Simulation summary

Ga₃ScO₆ (R3, #146), R3 order with 50% unlike pairs
functional: GFN1-xTB (tight binding)
volume: 10 Å³/atom

Zn2Sb (P4/nmm)
functional: PBE
density of states within about 0.2 eV of the Fermi level: 0.442 states/eV per atom

AlTaS4 (I41md)
functional: SevenNet-0 (machine-learned potential)
formation energy: -0.9 eV/atom

Al₄P₃As (Pm, #6), -1.5% biaxial strain in the (100) plane
functional: LDA
computed smallest direct gap: 1.293 eV

In₂PAs (R3m, #160), +2.4% biaxial strain in the (0001) plane
functional: PET-OMAD-S (machine-learned potential)
energy relative to the unstrained cell: 11.47 meV/atom
mean in-plane stress, positive in tension: 2.734 GPa

HfZrS2Se2, sheet, +2% biaxial strain in its plane
functional: PBE
energy relative to the unstrained cell: 8.176 meV/atom
mean in-plane stress, positive in tension: 1.578 N/m

In₂TeSe (Cm, #8), +1.12% shear strain between [001] and [010]
functional: r2SCAN+D3(BJ)
energy relative to the unstrained cell: 0.280 meV/atom
shear stress: 0.240 GPa

Ni4AgZn5 (P4/mmm), -1.5% uniaxial strain along [110]
functional: PBE
volume: 13 Å³/atom

Be₂PI (P3m1, #156), on the lattice of Be2AsI
functional: PET-OMat-S+D3(BJ) (machine-learned potential)
shear modulus (Hill average): 16.82 GPa
Young's modulus (Hill average): 41.79 GPa
elastic constant C11: 110.0 GPa
elastic constant C12: 31.67 GPa
elastic constant C13: 4.99 GPa
elastic constant C33: 21.12 GPa

NbMnB4 (Pmmm)
functional: SCAN
net magnetic moment: 0.0 μB/atom

cubic aluminum antimonide, on the lattice of GaSb
functional: PBEsol
bulk modulus: 59 GPa
experimental value: unstrained AlSb (sphalerite, F-43m): bulk modulus 59.3 GPa (300 K, from elastic constants, ultrasonic wave propagation)

NaVO₂ (C2/m, #12), +2.4% biaxial strain in the (100) plane
functional: revPBE
density of states within about 0.4 eV of the Fermi level: 0.568 states/eV per atom
largest spin moment on one atom: 1.423 μB
experimental value: unstrained NaVO2 (C2/m): ordered moment 0.98 μB (powder, for V)

ZrO2 (P42/nmc)
functional: PBE
volume: 12 Å³/atom
experimental value: volume 11.16 Å³/atom (diffraction)

MnFe₂Ni₂ (I4mm, #107), +2% uniaxial strain along [001]
functional: PBE
lattice constant a: 2.462 Å
lattice constant c: 17.96 Å
density: 8.668 g/cm³
mean distance to the nearest neighbour: 2.435 Å
shortest distance from Fe to its first shell of neighbours: 2.395 Å
longest distance from Fe to its first shell of neighbours: 2.541 Å

In₃AlSb₃As (Pmmm, #47), +1.6% uniaxial strain along [100], other dimensions held
functional: PBE
mean distance to the nearest neighbour: 2.885 Å
shortest distance from Al to its first shell of neighbours: 2.862 Å
longest distance from Al to its first shell of neighbours: 2.941 Å

rock-salt VC (Fm-3m)
functional: PBE
density of states at the Fermi level: 0.569 states/eV per atom
mean Fermi velocity: 4.662 10⁵ m/s